Simulation summary

SevenNet-l3i5 (machine-learned potential) run on W6AlSi (Pm-3) finished: longitudinal sound velocity v_l (polycrystalline) = 4.779 km/s, polycrystalline transverse sound velocity = 2.261 km/s, Debye temperature from elastic constants = 302.5 K
SevenNet-0 (machine-learned potential) run on YGa₃N₄ (Pm3̄m, no. 221), cell parameters taken from ScGa₃N₄ finished: longitudinal sound velocity v_l (polycrystalline) = 8.517 km/s, polycrystalline transverse sound velocity = 4.331 km/s, Debye temperature from elastic constants = 663.9 K
GFN1-xTB (tight binding) run on Al₄SbAs₃ (P4̄3m, no. 215), cell parameters taken from Ga₄SbAs₃ finished: longitudinal sound velocity v_l (polycrystalline) = 4.199 km/s, polycrystalline transverse sound velocity = 2.426 km/s, Debye temperature from elastic constants = 273.0 K
GGA-PBE run on CaB6 (Pm-3m) finished: longitudinal sound velocity v_l (polycrystalline) = 10.38 km/s, polycrystalline transverse sound velocity = 5.901 km/s, Debye temperature from elastic constants = 900.5 K; vs experimental value: Debye temperature = 1085 K
GGA-PBE run on B1 PbSe finished: longitudinal sound velocity v_l (polycrystalline) = 3.246 km/s, polycrystalline transverse sound velocity = 1.860 km/s, Debye temperature from elastic constants = 198.2 K; vs experimental value: longitudinal speed of sound = 3200 m/s (300 K, ultrasonic pulse-echo), transverse speed of sound = 1760 m/s (NaCl type), Debye temperature = 156 K (0 K)
MACE-MPA-0 (machine-learned potential) run on VH (Fm3̄m, no. 225), cell parameters taken from NiH finished: longitudinal sound velocity v_l (polycrystalline) = 8.420 km/s, polycrystalline transverse sound velocity = 3.448 km/s, Debye temperature from elastic constants = 623.7 K
SevenNet-l3i5 (machine-learned potential) run on Heusler TiRu2Al (Fm-3m) finished: longitudinal sound velocity v_l (polycrystalline) = 5.493 km/s, polycrystalline transverse sound velocity = 2.433 km/s, Debye temperature from elastic constants = 337.9 K
GGA-PBE run on zinc-blende GaN (F-43m) finished: longitudinal sound velocity v_l (polycrystalline) = 7.225 km/s, polycrystalline transverse sound velocity = 4.181 km/s, Debye temperature from elastic constants = 607.4 K; vs experimental value: GaN (P63mc): longitudinal speed of sound = 7.799 km/s (single crystal, average of measured single-crystal elastic constants), transverse speed of sound = 4.444 km/s (single crystal, average of measured single-crystal elastic constants), Debye temperature = 600 K (298 K)
CHGNet 0.3.0 (machine-learned potential) run on CdHgCo₄O₈ (F4̄3m, no. 216) finished: longitudinal sound velocity v_l (polycrystalline) = 3.686 km/s, polycrystalline transverse sound velocity = 1.546 km/s, Debye temperature from elastic constants = 234.0 K
CHGNet 0.3.0 (machine-learned potential) run on Al (Fm3̄m, no. 225) finished: longitudinal sound velocity v_l (polycrystalline) = 4.841 km/s, polycrystalline transverse sound velocity = 1.857 km/s, Debye temperature from elastic constants = 246.2 K; vs experimental value: longitudinal speed of sound = 6.38 km/s, transverse speed of sound = 3.111 km/s (298 K, quasi-isotropic), Debye temperature = 428 K (low-temperature value)
GGA-PBEsol run on Pb₂HfTiO₆ (P4mm, no. 99) finished: longitudinal sound velocity v_l (polycrystalline) = 4.633 km/s, polycrystalline transverse sound velocity = 2.345 km/s, Debye temperature from elastic constants = 330.5 K
GFN1-xTB (tight binding) run on wurtzite SiGe finished: longitudinal sound velocity v_l (polycrystalline) = 5.916 km/s, polycrystalline transverse sound velocity = 3.246 km/s, Debye temperature from elastic constants = 378.0 K
GGA-PBE run on LaPb₃ (Pm3̄m, no. 221), cell parameters taken from LaSn₃ finished: longitudinal sound velocity v_l (polycrystalline) = 3.163 km/s, polycrystalline transverse sound velocity = 1.642 km/s, Debye temperature from elastic constants = 180.2 K
SevenNet-0 (machine-learned potential) run on TaMnCoAl (F4̄3m, no. 216) finished: longitudinal sound velocity v_l (polycrystalline) = 5.183 km/s, polycrystalline transverse sound velocity = 2.340 km/s, Debye temperature from elastic constants = 331.2 K
MACE-MPA-0 (machine-learned potential) run on Pt₃Ag (Pm3̄m, no. 221) finished: longitudinal sound velocity v_l (polycrystalline) = 3.820 km/s, polycrystalline transverse sound velocity = 1.798 km/s, Debye temperature from elastic constants = 239.7 K
RPBE run on Ba₂PbSnO₆ (Fm3̄m, no. 225) (remark: doubtful) finished: longitudinal sound velocity v_l (polycrystalline) = 5.095 km/s, polycrystalline transverse sound velocity = 3.074 km/s, Debye temperature from elastic constants = 397.9 K
PET-OMat-S (machine-learned potential) run on Al₂Au (Fm3̄m, no. 225), cell parameters taken from Al₂Cu finished: longitudinal sound velocity v_l (polycrystalline) = 4.785 km/s, polycrystalline transverse sound velocity = 1.205 km/s, Debye temperature from elastic constants = 162.4 K; vs experimental value: unstrained Al2Au (Fm-3m): Debye temperature = 192 K (from 197Au recoil-free fraction, Mössbauer recoil-free fraction)
rSCAN run on Ge₄Se₃S (Pm3̄m, no. 221) finished: longitudinal sound velocity v_l (polycrystalline) = 4.945 km/s, polycrystalline transverse sound velocity = 3.061 km/s, Debye temperature from elastic constants = 360.9 K
GGA-PBEsol run on zinc-blende GaAs finished: longitudinal sound velocity v_l (polycrystalline) = 4.920 km/s, polycrystalline transverse sound velocity = 2.828 km/s, Debye temperature from elastic constants = 328.6 K; vs experimental value: longitudinal speed of sound = 5.2 km/s (cubic), transverse speed of sound = 3.35 km/s (300 K), Debye temperature = 346 K (zincblende, from elastic constants)
rigid-ion Morse (force field) run on Ba₂ZrSnO₆ (Fm3̄m, no. 225) finished: longitudinal sound velocity v_l (polycrystalline) = 6.625 km/s, polycrystalline transverse sound velocity = 3.792 km/s, Debye temperature from elastic constants = 515.6 K
PET-OMat-S (machine-learned potential) run on CaF2-type PtAl₂, cell parameters taken from PtGa₂ finished: longitudinal sound velocity v_l (polycrystalline) = 4.309 km/s, polycrystalline transverse sound velocity = 1.816 km/s, Debye temperature from elastic constants = 232.5 K
PET-MAD-S 1.6 (machine-learned potential) run on Li2AgAl (F-43m) finished: longitudinal sound velocity v_l (polycrystalline) = 4.577 km/s, polycrystalline transverse sound velocity = 2.609 km/s, Debye temperature from elastic constants = 346.7 K
SevenNet-l3i5 (machine-learned potential) run on MgBa₂TeO₆ (Fm3̄m, no. 225) finished: longitudinal sound velocity v_l (polycrystalline) = 5.697 km/s, polycrystalline transverse sound velocity = 3.399 km/s, Debye temperature from elastic constants = 465.1 K
MACE-MPA-0 (machine-learned potential) run on Be2CrCo (Fm-3m) finished: longitudinal sound velocity v_l (polycrystalline) = 7.230 km/s, polycrystalline transverse sound velocity = 4.085 km/s, Debye temperature from elastic constants = 639.8 K